First-principles data

At the DFT (r2SCAN) level, ScTi₂GeN₂ (R3̄m, rhombohedral) shows a shear modulus of 123 GPa and a Young's modulus of 304 GPa.

According to DFT (r2SCAN), Li₂₈Zr₁₇N₃₂ (Cm, monoclinic) has a density of 4.49 g/cm³, an energy above competing phases of 26 meV/atom and a cohesive energy of 5.17 eV/atom.

At the DFT (PBEsol) level, Bi₂CuHf₄S₁₁Cl (P2₁/m, monoclinic) shows a bulk modulus of 24 GPa.

At the DFT (r2SCAN) level, Li₅Ag₄AuSc₆In₄O₂₀ (C2/m, monoclinic) shows a volume of 12.3 Å³/atom.

According to DFT (r2SCAN), Ni₃Rh₂AgGa₄Bi (Cmcm, orthorhombic) has a density of 10.10 g/cm³, a cohesive energy of 4.11 eV/atom and a states at Fermi level of 0.31 per eV per atom.

According to DFT (r2SCAN), Ti₉In₄C₆ (P3̄m1, trigonal) has an energy of formation of -0.83 eV/atom.

According to DFT (r2SCAN), Ti₄Si₂N₃ (P6₃/mmc, hexagonal) has a calculated band gap of 0.00 eV.

According to HSE06+D3, SrCaSeS (R3m, rhombohedral) has a calculated least direct gap of 3.77 eV, a calculated band gap with spin-orbit coupling of 2.88 eV, a density of 3.89 g/cm³ and an energy above competing phases of 27 meV/atom.

At the r²SCAN+rVV10 level, Gd₃Si₆N₁₁ (P4bm, tetragonal) (remark: the magnetic order is undecided) shows a largest atomic moment of 6.92 μB, a magnetisation of 0.34 T and a lead of parallel spins over the best other order of -1 meV per magnetic atom.

According to DFT (r2SCAN), the Ti₃Pt₄C₂ (101̄1) surface (R3̄m, rhombohedral) (remark: perhaps lowered by a distortion) has a surface energy of 1.59 J/m2.

According to vdW-DF3-opt2, β-SnSe has a net moment of 0.00 μB/atom.

At the hybrid DFT (HSE06) level, In₃GaP₄ (I4̄2m, tetragonal) shows a calculated least direct gap of 1.61 eV, a calculated band gap with spin-orbit coupling of 1.58 eV, a density of 4.61 g/cm³ and an energy above competing phases of 12 meV/atom. Measurements on In0.75Ga0.25P (P63mc) find a band gap of 1.6 eV (nanostructure, 10 K, photoluminescence assigned to band-to-band emission).

At the DFT (r2SCAN) level, Bi₂O₃ (P4₂/n, tetragonal) shows an energy of formation of -1.27 eV/atom. Experimentally, Bi2O3 (P21/c) has a formation enthalpy of -577 kJ/mol (298 K).

At the DFT (r2SCAN) level, the body-centered cubic Ag₃PO₄ (110) surface (different surface termination) (remark: may be polar) shows a surface energy of 0.65 J/m2.

At the G0W0 with spin-orbit coupling level, cristobalite-like GeSe2 (I-42d) shows a calculated band gap of 2.72 eV. Measurements on GeSe2 (amorphous) find an optical gap of 2.25 eV.

According to DFT (r2SCAN), NiWN2 (P63/mmc) has a largest atomic moment of 1.37 μB, a magnetisation of 0.00 T, a size of the spin polarisation at Fermi level of 0.00 % and a lead of parallel spins over the best other order of -93 meV per magnetic atom.

At the DFT (r2SCAN) level, Nb₅ZnC₄ (R3m, rhombohedral) (without spin polarization) shows a volume of 12.6 Å³/atom.

According to r²SCAN, against HSE06's band edges, an interstitial Cl atom in CaSc₂TeO₇ (Cmcm, orthorhombic) has a defect's donor level, below the conduction-band bottom of 1.27 eV, a defect's acceptor level, above the valence-band top of 2.64 eV and a defect's deepest level, from the nearer band edge of 1.27 eV.

At the DFT (r2SCAN) level, Y₃Cu₅ (Pnma, orthorhombic) shows a bulk modulus of 85 GPa.

At the r²SCAN+rVV10 level, mikasaite (Fe₂(SO₄)₃) shows an energy of formation of -1.54 eV/atom. Experimentally, it has a formation enthalpy of -2583 kJ/mol, or -1.5748 eV/atom (298.15 K).

At the r²SCAN+D4 level, Nb₂TeBr₃ (C2/m, monoclinic) shows an energy of formation of -0.91 eV/atom.

According to r²SCANh, Sr₂MnGe₃(PO₄)₆ (P1̄, triclinic) (remark: the magnetic order is undecided) has a net moment of 0.14 μB/atom.

At the DFT (r2SCAN) level, CeTi₁₄Sn₄TcO₄₀ (P1̄, triclinic) shows an energy of formation of -2.92 eV/atom.

At the r²SCAN+rVV10 level, Ba₂InAsTe₂ (Pnma, orthorhombic) shows a density of 5.59 g/cm³, an energy above competing phases of 110 meV/atom and a cohesive energy of 3.95 eV/atom.